DFT results

C4AsP3Te2, two-dimensional structure
functional: GGA-PBE
remark: doubtful
work function: 4.76 eV

SnGeSi (P3m1), neutral Ge vacancy (next to 3 Ge and 1 Si), 36-atom cell, from the pure elements
functional: r²SCAN
remark: doubtful: it includes the strain energy of another functional's geometry
defect formation energy: 3.05 eV

MgZn3S2Se2 (P3m1, trigonal), (11-20) surface plane, 10.0 Å thin film
functional: PBEsol+D3(BJ)
remark: doubtful: it includes the strain energy of another functional's geometry
surface energy: 0.68 J/m2

LiZn3 (P63/mmc, hexagonal), (0001) surface plane, 8.6 Å thin film
functional: MACE-MPA-0 (machine-learned potential)
surface energy: 0.72 J/m2

Si2C (C2221, orthorhombic), (010) surface plane, 3.7 Å thin film
functional: r²SCAN
calculated band gap: 0.00 eV

InAlN2 (Pmn21, orthorhombic), (100) surface plane, 6.6 Å thin film
functional: HSE06@PBE
ionization energy: 6.38 eV

In6Te5S, two-dimensional structure
functional: GGA-PBEsol
remark: doubtful: the cell and its end members may not have kept one structure
energy of mixing from InTe and InS as such sheets: 7.845 meV/atom

PdPtSiGe (Pmc21, orthorhombic)
functional: LDA (VWN)
density of states within about 0.4 eV of the Fermi level: 0.275 states/eV per atom

BN (P-6m2), neutral N vacancy (site 2 of 2), 48-atom cell
functional: GGA-PBE
net spin moment of the cell: 1 μB
largest spin moment on one atom: 0.125 μB

NaCrS2 (R-3m), under -3% of biaxial strain in the (0001) plane
functional: GGA-PBEsol
largest spin moment on one atom: 2.644 μB
experimental value: unstrained NaCrS2 (O3-type layered, rhombohedral, R-3m): ordered moment = 3 μB (for Cr, quoted experimental value)

Ni3Sn (P63/mmc)
functional: GGA-PBEsol
energy of formation: -0.24 eV/atom
experimental value: formation enthalpy = -24.6 kcal/mol (MgCd3 type, 298 K)

FeCo4 (C2/m, monoclinic), (001) surface plane, 15.8 Å thin film
functional: GGA-PBEsol
calculated band gap: 0.00 eV

Sn3S2Se4 (Cm, monoclinic)
functional: LDA
remark: without LO-TO splitting
top optical phonon: 298 cm-1

ScAlTaVO8 (I-4, tetragonal)
functional: r²SCAN
hole mass (harmonic mean over directions): 1.458 m_e

TlCl (Fm-3m, cubic), (001) surface plane, 16.3 Å thin film
functional: PBE0@PBE
calculated smallest direct gap: 4.274 eV
experimental value: bulk TlCl (Pm-3m): smallest direct gap = 3.42 eV

Na2PtH4 (I4/mmm, tetragonal)
functional: GGA-PBEsol
mean electronic relative permittivity: 3.571
long-wavelength refractive index (mean over directions): 1.890
birefringence (extraordinary less ordinary index): -0.043

tetragonal SnF2, (001) surface plane, 6.2 Å thin film
functional: GGA-PBE
ionization energy: 5.87 eV

Zn5SSe2Te2 (R3m, rhombohedral), (11-20) surface plane, 8.1 Å thin film
functional: AM05
electron affinity: 3.17 eV

body-centered cubic Pd
functional: PET-MAD-S 1.6 (machine-learned potential)
elastic constant C11: 157.8 GPa
elastic constant C12: 181.9 GPa
elastic constant C44: 102.2 GPa

LaB6 (Pm-3m, cubic), Ca_La center, site fraction 1/8
functional: r²SCAN
lattice constant a: 4.150 Å
mean distance from the doped site to its 24 nearest neighbours: 3.045 Å
change in volume per atom: -0.145 %

Ru2IrCo (I4/mmm), (100) surface, 5.6 Å film
functional: GGA-PBE
surface energy: 2.93 J/m2

LaMnSi2 (Cmcm, orthorhombic)
functional: RPBE
density of states within about 0.2 eV of the Fermi level: 0.388 states/eV per atom
spin polarisation near the Fermi level: -14.86 %
largest spin moment on one atom: 1.982 μB
experimental value: ordered moment = 2.07 μB (for Mn, 2 K, neutron powder diffraction)

Os2P2NCl (Pc, monoclinic)
functional: LDA
lowest optical phonon at the zone centre (negative if imaginary): 120.2 cm⁻¹

tetragonal ZrAl3, Hg_Al center (site 3 of 3), 8.33% Hg doping
functional: WC
density of states within about 0.4 eV of the Fermi level: 0.304 states/eV per atom